Ta₂SnTe₄ (space group Imm2, no. 44) was studied in SOGGA, where its calculated band gap equals 0.00 eV. Within HSE12s, YAB (YAl₃B₄O₁₂) (space group R32, no. 155) (at 16 GPa) is found to have a calculated band gap of 7.95 eV. Experiment gives YAl3B4O12 (R32) at ambient pressure an optical gap of 7.29 eV (vacuum-ultraviolet transmission cutoff). Within LDA+SOC, SnPtSe₄ (space group Imma, no. 74) is found to have a calculated band gap of 0.25 eV. Within DD-r2SCANH, CsAsH₄ (space group C2, no. 5) is found to have a calculated band gap of 3.40 eV. ZrTaMo2S8 (space group Pmm2) was studied in LDA, where its calculated band gap equals 0.00 eV. Within B3LYP, ordered In₀.₅Ga₀.₅Se₀.₅Te₀.₅ (space group P6̄m2, no. 187) is found to have a calculated band gap of 0.88 eV. Within optB86b-vdW, Ta2CrCu (space group P4/mmm) is found to have a calculated band gap of 0.00 eV. TaSn₂S₂Se₄ (space group C2/m, no. 12) was studied in HSE06+D3(BJ), where its calculated band gap equals 0.00 eV. triclinic disilver dimolybdate was studied in HSE06, where its calculated band gap equals 3.45 eV. As measured, Ag2Mo2O7 (P-1) has a band gap of 2.63 eV (diffuse reflectance). Al₅Ga₂P₆As (space group R3m, no. 160) (at 3 GPa) was studied in HSE06, where its calculated band gap equals 1.98 eV. 1T-platinum disulphide (+6.75% shear strain between [11-20] and [0001]) was studied in HSE06+D3, where its calculated band gap equals 1.18 eV. In experiments on unstrained PtS2 (P-3m1), the band gap is 0.7 eV (powder, quoted from Hulliger). calcium iridate (space group P6₃22, no. 182) (at 4 GPa) was studied in r2SCAN+SOC, where its calculated band gap equals 0.00 eV. Experiment gives CaIrO3 (post-perovskite, Cmcm) at ambient pressure a band gap of 0.34 eV (resistivity).